Simulation summary

derived from AMSET without the carriers' screening of phonons (r²SCAN's bands fitted to HSE06's, with spin-orbit coupling), and from the phonons' Boltzmann equation (r²SCAN+rVV10) run on CuZn2GaTe4 in I-42m, tetragonal finished: peak p-type ZT at 900 K with the lattice thermal conductivity scaled from 300 K = 0.496
r²SCAN+rVV10 run on chalcopyrite ZnSnAs2 finished: theoretical density = 5.55 g/cm3, signed distance to the hull of all other phases (positive above) = -96 meV per atom, energy of cohesion = 3.05 eV atom⁻¹ [measured: density = 5.53 g/cm³ (chalcopyrite, pycnometric)]
PBEsol+DMFT at 600 K with U = 6 eV and no U on the anions run on MnFeO3 in Ibca, u: 6.0, double counting: following, bands: pbesol, kelvin: 600, wavelength: 633 finished: energy gap of the paramagnetic phase in the DMFT optical-response calculation = 0.8 eV, 633 nm optical reflectivity within DMFT = 17 %, DMFT absorption coefficient at 633 nm = 10.3 per μm, photon energy at α = 5 × 10⁴ cm⁻¹ for an insulator in DMFT = 1.1 eV, DMFT solar absorptance of an insulating film 200 nm thick = 72 %
at 0 K, r²SCAN+rVV10 run on sulvanite-type Cu3NbTe4 finished: largest component of the clamped Pockels tensor = 1.43 pm/V, maximum n³r (clamped) = 41.1 pm/V, best-direction ratio of clamped n³r to the dielectric constant along the field = 4.21 pm/V
r²SCAN+rVV10 run on Rb4OCl2 in I-42d, tetragonal finished: volume = 28.9 Å3/atom
r²SCAN+D4 run on Ta2W2O11 in R-3m, rhombohedral finished: theoretical density = 6.46 g/cm3, signed distance to the hull of all other phases (positive above) = 44 meV per atom
r²SCAN+rVV10 run on Ag2ZnGeTe4 in I-4 finished: LTC in the direction of easiest heat flow at 300 K from the phonon Boltzmann equation at the r2SCAN level = 1.25 W/m·K
DFT (r2SCAN) run on Mo3Cr in Fm-3m, cubic finished: root-mean-square band velocity at EF = 5.87 10⁵ m/s, a-axis plasma frequency = 5.43 eV, plasma frequency along the b axis = 5.43 eV, plasma energy along the c direction = 5.43 eV
AMSET without the carriers' screening of phonons (r²SCAN's bands fitted to HSE06's, with spin-orbit coupling) run on hexagonal GaN finished: AMSET-calculated electron mobility μe at 600 K = 171 cm²/(V s), peak n-type thermoelectric power factor S²σ at 600 K from AMSET = 4.0 μW/(cm K²), S (AMSET, ne = 10¹⁹ cm⁻³, T = 600 K) = -165 uV/K, maximum n-type thermoelectric figure of merit at 600 K for an assumed κL = 0.20, second-best-axis μn at 600 K computed with AMSET = 168 cm²/(V s), intrinsic electron–polar-phonon scattering rate at 600 K = 44.0 per ps
DFT (r2SCAN) run on Na2ZnSi2O6 in C2/c finished: rigidity modulus = 34 GPa, Young's modulus = 88 GPa
DFT (r2SCAN) run on CaCu5-type LaNi5 in P6/mmm, hexagonal finished: volume = 14.0 Å3/atom [measured: volume = 14.42 Å³/atom (diffraction)]
hybrid DFT (HSE06) run on Bi6MoO12 in R-3 finished: calculated electronic band gap = 2.70 eV
an index that was given by hand run on SrLa5Bi6 in C2/m, monoclinic, gap: HSE06 (remark: with an index that was given by hand) finished: mask-induced best-focus difference between two pitches = 6.2 nm, film thickness required to reach an optical density of 3 at 193 nm = 47 nm, dense-line contrast of the mask = 95.4 %, n_film(193 nm) = 2.00, optical constant k of the film at 193 nm = 2.23
DFT (r2SCAN) run on Cu4MnS4 in I-42m finished: volume = 16.8 Å3/atom
DFT (r2SCAN) run on antiperovskite Na3OBr finished: LTC in the direction of easiest heat flow at 300 K from the phonon Boltzmann equation at the r2SCAN level = 2.09 W/m·K
DFT (r2SCAN) run on hexagonal perovskite BaNiO3 finished: theoretical density = 6.13 g/cm3, signed distance to the hull of all other phases (positive above) = -106 meV per atom, energy of cohesion = 5.00 eV atom⁻¹
DFT (r2SCAN) run on CaIr2Si2 in I4/mmm finished: rigidity modulus = 101 GPa, Young's modulus = 247 GPa
r²SCAN+rVV10 run on Pr4InTe3 in Pm-3m finished: theoretical density = 6.72 g/cm3, DOS at EF = 0.32 per eV per atom
r²SCAN+D4 run on Al2(C8H22N2)(PO4)2F2 in P-1, triclinic finished: theoretical density = 1.67 g/cm3, signed distance to the hull of all other phases (positive above) = 63 meV per atom
DFT (r2SCAN) run on Sc2Ni2Zn in P4/m, tetragonal finished: formation energy = -0.43 eV atom⁻¹
hybrid DFT (HSE06) run on LuBi3O6 in R-3 (remark: with spin-orbit coupling) finished: signed distance to the hull of all other phases (positive above) = 74 meV per atom
DFT (r2SCAN) run on (01-12) Sr3CaGe8 surface in R32, rhombohedral finished: E_vac − EF = 4.20 eV
DFT (r2SCAN) run on geikielite (MgTiO3) in R-3 finished: theoretical density = 3.91 g/cm3, signed distance to the hull of all other phases (positive above) = -20 meV per atom, energy of cohesion = 6.22 eV atom⁻¹ [measured: density = 3.91 g/cm³ (single crystal, synthetic crystals, specific gravity)]
DFT (r2SCAN) run on SrAu8Zn4 in I4/mmm, tetragonal finished: formation energy = -0.36 eV atom⁻¹